Computed values

CsLiHfSe₃ in Cmcm, No. 63 by r2SCAN+rVV10 => static dielectric constant 32.5
KBiS₂ in R3̄m, No. 166 by r2SCAN meta-GGA => static dielectric constant 47.3
quartz-type BAsO₄ in P3₁21, No. 152 by r2SCAN meta-GGA => static dielectric constant 6.6
Na₂TeO₃ in Cm, No. 8 by r2SCAN meta-GGA => static dielectric constant 7.9
elpasolite Cs2KAlF6 in Fm-3m by r2SCAN meta-GGA => static dielectric constant 6.3
In₆WO₁₂ in R3̄, No. 148 by r2SCAN meta-GGA => static dielectric constant 35.7
orthorhombic SiP₂ in Pnma, No. 62 by r2SCAN+rVV10 => static dielectric constant 9.2 [experiment: SiP2 (orthorhombic layered, Pnma): static permittivity = 8.1 (film, along c, Hall carrier density versus top gate voltage)]
BaCoIO₆ in P312, No. 149 by r2SCAN meta-GGA => static dielectric constant 9.5
LaSiAsO₆ in P312, No. 149 by r2SCAN meta-GGA => static dielectric constant 14.6
HgTiO₃ in C2/m, No. 12 by r2SCAN+D4 => static dielectric constant 20.1
TlBa2AgTe4 in I-42m by r2SCAN meta-GGA => static dielectric constant 18.6
Be(N₃)Cl in Pnna, No. 52 by r2SCAN+rVV10 => static dielectric constant 4.0
Rb₂Hf₂SnO₇ in P1̄, No. 2 by r2SCAN meta-GGA => static dielectric constant 11.3
LiUO₂(BO₃) in P1, No. 1 by r2SCAN+rVV10 => static dielectric constant 10.5
Na₂Be₂O₃ in C2/m, No. 12 by r2SCAN meta-GGA => static dielectric constant 8.3
CaPO3F in C2/m by r2SCAN meta-GGA => static dielectric constant 6.5